DFT results

Calculations on a W-on-Ti substitution in C4Hf3Ti (space group Pmmm) (1/4 substitution) with PBEsol yield a length of lattice vector a of 3.208 Å, a unit cell dimension b of 4.542 Å, a lattice constant c of 6.417 Å, an average nearest-neighbor distance at the 6-coordinate dopant site of 2.217 Å and a ΔV_atom/V_atom of -0.247 %.
With PBE, we obtain for Cs2TiGe3O9 (space group P63/m) a length of lattice vector a of 7.318 Å and a lattice constant c of 10.55 Å. Measurements on it find a = 7.191, c = 10.36 Å (diffraction).
Calculations on a Sb-on-Pt substitution in PtSeTe (space group P3m1) (x_Sb = 16.7%) with PBEsol yield a length of lattice vector a of 3.936 Å, a lattice constant c of 5.100 Å, an average nearest-neighbor distance at the 6-coordinate dopant site of 2.850 Å and a ΔV_atom/V_atom of 4.547 %.
Calculations on Se substituting for Cl in Ca2AsCl (space group P3m1) (1 in 9) with r2SCAN yield a length of lattice vector a of 4.336 Å, a lattice constant c of 7.374 Å, an average nearest-neighbor distance at the 4-coordinate dopant site of 2.871 Å and a ΔV_atom/V_atom of -0.075 %.
Calculations on MoSi4W (space group C2/m) with PBEsol yield a length of lattice vector a of 8.444 Å, a unit cell dimension b of 3.195 Å and a lattice constant c of 6.390 Å.
Calculations on NbSi6V2 (space group C222) with PBEsol yield a length of lattice vector a of 4.640 Å, a unit cell dimension b of 7.968 Å, a lattice constant c of 6.398 Å, a ρ_calc of 5.100 g/cm3, an avg. NN distance rNN of 2.486 Å and a closest atom–atom distance of 2.450 Å.
With r2SCAN, we obtain for ScInN2 (space group R-3m) a length of lattice vector a of 3.265 Å and a lattice constant c of 15.69 Å.
Calculations on a Bi-on-Sn substitution in GeSe2Sn (space group Pmn21) (x_Bi = 25%) with rev-vdW-DF2 yield a length of lattice vector a of 4.000 Å, a unit cell dimension b of 11.45 Å, a lattice constant c of 4.407 Å, an average nearest-neighbor distance at the 3-coordinate dopant site of 2.888 Å and a ΔV_atom/V_atom of -0.341 %.
Calculations on MoNbSSe3 (space group P3m1) with r2SCAN+rVV10 yield a length of lattice vector a of 3.353 Å and a lattice constant c of 25.61 Å.
Calculations on PdPtSi2 (space group Pmc21) with PBEsol yield a length of lattice vector a of 3.537 Å, a unit cell dimension b of 5.994 Å, a lattice constant c of 5.546 Å, a ρ_calc of 10.10 g/cm3, an avg. NN distance rNN of 2.424 Å and a closest atom–atom distance of 2.409 Å.
With PBEsol, we obtain for Al2CuPt (space group P21) a length of lattice vector a of 4.729 Å, a unit cell dimension b of 4.872 Å, a lattice constant c of 4.823 Å, a ρ_calc of 9.344 g/cm3, an avg. NN distance rNN of 2.527 Å and a lattice angle β of the conventional cell of 91.12 degrees.
Calculations on MoN2Ta (space group P-3m1) with r2SCAN yield a length of lattice vector a of 2.886 Å and a lattice constant c of 5.775 Å.